DFT results

At the DFT-LDA level, a Pt-for-Ni substitution (site 1 of 3) in Fe3Co4Ni5 (P2/m) (sublattice concentration 1/10) (remark: doubtful: it includes the strain energy of another functional's geometry) shows a substitution energy of -0.03 eV. According to GGA-PBEsol, a neutral Mo vacancy defect in MoPt2 (Cmcm) (Pt-rich limit, 36-atom supercell) has a formation energy of 1.99 eV. At the r²SCAN level, a Ni3Cu7(010) slab (C2/m) (slab thickness = 3.5 Å) shows a density of states within about 0.2 eV of the Fermi level of 0.947 states/eV per atom. According to HSE, Sc8C5 (C2/m) has a density of states within about 0.4 eV of the Fermi level of 0.321 states/eV per atom. In the lab, undoped Ba2ThCu2S5 (C2/m) shows a band gap of 1.86 eV (single crystal, single-crystal optical measurement). According to DSH, a neutral S vacancy defect (site 3 of 3) in Ba2ThCu2S5 (C2/m) (30-atom host supercell) has a calculated widest gap near the Fermi level of 1.192 eV and a calculated gap between filled and empty levels of 1.192 eV. According to r²SCAN, a Bi-for-Zr substitution in ZrPdSi (Pnma) (with 12.5% bismuth) has a lattice constant a of 6.663 Å, a lattice constant b of 3.953 Å, a lattice constant c of 7.657 Å, a mean distance from the doped site to its 15 nearest neighbours of 3.139 Å and a change in volume per atom of 2.405 %. According to HSE, an IrPt4Pd3(100) slab (I4/mmm) (slab thickness = 3.9 Å) has a calculated band gap of 0.00 eV. According to HSE, a neutral P vacancy defect (site 4 of 6) in In3Ga5P8 (Pmm2) (32 atoms per supercell, pure elements as reference) (remark: doubtful: it includes the strain energy of another functional's geometry) has a formation energy of 3.59 eV. According to r²SCAN, a TiNb2(001) slab (I4/mmm) (slab thickness = 9.6 Å) has a surface energy of 2.48 J/m2. According to WC, a Cu-for-Mg substitution in MgY2Te4 (I41/amd) (sublattice concentration 1/4) (remark: doubtful: it includes the strain energy of another functional's geometry) has a substitution energy of 2.42 eV. At the HSE06+D3(BJ) level, At2BrCl5 (Cm) (remark: doubtful: it relaxed to a cell whose proportions differ from the given one's by over 8%) shows a calculated band gap of 2.32 eV. At the r2SCAN+D3(BJ) level, a 2D sheet of WSTe (Pm) (layer count 1) shows an electron affinity of 3.76 eV.